Computed values

Within a learned potential, on a structure that the potential relaxed and DFT didn't, NaLi2BiF6 in Pmn2_1, orthorhombic is found to have a volume after relaxation with a machine-learning interatomic potential instead of DFT of 11.01 Å^3/atom, a MLFF formation energy E_form of the MLFF-optimised structure without DFT re-optimisation of -2.796 eV per atom and a ΔE_MLIP vs. competing phases (MLIP-relaxed, not DFT-relaxed) of 51 meV/atom.

KAsTe2 in C2/c was studied in a learned potential, on a structure that the potential relaxed and DFT didn't, where its volume after relaxation with a machine-learning interatomic potential instead of DFT equals 36.99 Å^3/atom, its MLFF formation energy E_form of the MLFF-optimised structure without DFT re-optimisation equals -0.446 eV per atom and its ΔE_MLIP vs. competing phases (MLIP-relaxed, not DFT-relaxed) equals 70 meV/atom.

Experimentally, CaSiN2 (Pbca) has a volume of 12.11 Å³/atom (150 K, diffraction). Within a learned potential, on a structure that the potential relaxed and DFT didn't, calcium silicon nitride (CaSiN2) in I-42d, tetragonal is found to have a volume after relaxation with a machine-learning interatomic potential instead of DFT of 11.91 Å^3/atom, a MLFF formation energy E_form of the MLFF-optimised structure without DFT re-optimisation of -1.372 eV per atom and a ΔE_MLIP vs. competing phases (MLIP-relaxed, not DFT-relaxed) of -54 meV/atom.

Within a learned potential, on a structure that the potential relaxed and DFT didn't, LiOsGa2 in Fm-3m, cubic is found to have a volume after relaxation with a machine-learning interatomic potential instead of DFT of 13.75 Å^3/atom, a MLFF formation energy E_form of the MLFF-optimised structure without DFT re-optimisation of -0.187 eV per atom and a ΔE_MLIP vs. competing phases (MLIP-relaxed, not DFT-relaxed) of 91 meV/atom.

La7B2N9 in P-6, hexagonal was studied in a learned potential, on a structure that the potential relaxed and DFT didn't, where its volume after relaxation with a machine-learning interatomic potential instead of DFT equals 15.76 Å^3/atom, its MLFF formation energy E_form of the MLFF-optimised structure without DFT re-optimisation equals -1.404 eV per atom and its ΔE_MLIP vs. competing phases (MLIP-relaxed, not DFT-relaxed) equals 72 meV/atom.

Sm3Y3MoTe2 in P-62m, hexagonal was studied in a learned potential, on a structure that the potential relaxed and DFT didn't, where its volume after relaxation with a machine-learning interatomic potential instead of DFT equals 28.19 Å^3/atom, its MLFF formation energy E_form of the MLFF-optimised structure without DFT re-optimisation equals -0.700 eV per atom and its ΔE_MLIP vs. competing phases (MLIP-relaxed, not DFT-relaxed) equals 155 meV/atom.

Within a learned potential, on a structure that the potential relaxed and DFT didn't, Cs2NiPO5 in P2_1/m, monoclinic is found to have a volume after relaxation with a machine-learning interatomic potential instead of DFT of 17.53 Å^3/atom, a MLFF formation energy E_form of the MLFF-optimised structure without DFT re-optimisation of -2.036 eV per atom and a ΔE_MLIP vs. competing phases (MLIP-relaxed, not DFT-relaxed) of 80 meV/atom.

Within a learned potential, on a structure that the potential relaxed and DFT didn't, Ti2P3 in R-3m, rhombohedral is found to have a volume after relaxation with a machine-learning interatomic potential instead of DFT of 15.25 Å^3/atom, a MLFF formation energy E_form of the MLFF-optimised structure without DFT re-optimisation of -0.820 eV per atom and a ΔE_MLIP vs. competing phases (MLIP-relaxed, not DFT-relaxed) of 176 meV/atom.

Li3CuO3 in Pmmm, orthorhombic was studied in a learned potential, on a structure that the potential relaxed and DFT didn't, where its volume after relaxation with a machine-learning interatomic potential instead of DFT equals 9.69 Å^3/atom, its MLFF formation energy E_form of the MLFF-optimised structure without DFT re-optimisation equals -1.566 eV per atom and its ΔE_MLIP vs. competing phases (MLIP-relaxed, not DFT-relaxed) equals 96 meV/atom.

Within a learned potential, on a structure that the potential relaxed and DFT didn't, Sr2OsO5 in C2/c is found to have a volume after relaxation with a machine-learning interatomic potential instead of DFT of 13.55 Å^3/atom, a MLFF formation energy E_form of the MLFF-optimised structure without DFT re-optimisation of -2.184 eV per atom and a ΔE_MLIP vs. competing phases (MLIP-relaxed, not DFT-relaxed) of 55 meV/atom.

Within a learned potential, on a structure that the potential relaxed and DFT didn't, CoCrPO5 in Pnma, orthorhombic is found to have a volume after relaxation with a machine-learning interatomic potential instead of DFT of 10.55 Å^3/atom, a MLFF formation energy E_form of the MLFF-optimised structure without DFT re-optimisation of -2.230 eV per atom and a ΔE_MLIP vs. competing phases (MLIP-relaxed, not DFT-relaxed) of 1 meV/atom.

Within a learned potential, on a structure that the potential relaxed and DFT didn't, Li8Ga3B in P3m1 is found to have a volume after relaxation with a machine-learning interatomic potential instead of DFT of 14.10 Å^3/atom, a MLFF formation energy E_form of the MLFF-optimised structure without DFT re-optimisation of -0.063 eV per atom and a ΔE_MLIP vs. competing phases (MLIP-relaxed, not DFT-relaxed) of 200 meV/atom.

Ba2Ge5S12 in P1, triclinic was studied in a learned potential, on a structure that the potential relaxed and DFT didn't, where its volume after relaxation with a machine-learning interatomic potential instead of DFT equals 23.39 Å^3/atom, its MLFF formation energy E_form of the MLFF-optimised structure without DFT re-optimisation equals -0.869 eV per atom and its ΔE_MLIP vs. competing phases (MLIP-relaxed, not DFT-relaxed) equals 70 meV/atom.

Within a learned potential, on a structure that the potential relaxed and DFT didn't, NaRh6GaGe3 in P-6m2, hexagonal is found to have a volume after relaxation with a machine-learning interatomic potential instead of DFT of 15.06 Å^3/atom, a MLFF formation energy E_form of the MLFF-optimised structure without DFT re-optimisation of -0.477 eV per atom and a ΔE_MLIP vs. competing phases (MLIP-relaxed, not DFT-relaxed) of 72 meV/atom.

Within a learned potential, on a structure that the potential relaxed and DFT didn't, La2ZnO4 in Cmce, orthorhombic is found to have a volume after relaxation with a machine-learning interatomic potential instead of DFT of 13.87 Å^3/atom, a MLFF formation energy E_form of the MLFF-optimised structure without DFT re-optimisation of -3.137 eV per atom and a ΔE_MLIP vs. competing phases (MLIP-relaxed, not DFT-relaxed) of 56 meV/atom.

Within a learned potential, on a structure that the potential relaxed and DFT didn't, Pr2AlN3 in Cmc2_1, orthorhombic is found to have a volume after relaxation with a machine-learning interatomic potential instead of DFT of 15.21 Å^3/atom, a MLFF formation energy E_form of the MLFF-optimised structure without DFT re-optimisation of -1.420 eV per atom and a ΔE_MLIP vs. competing phases (MLIP-relaxed, not DFT-relaxed) of 163 meV/atom.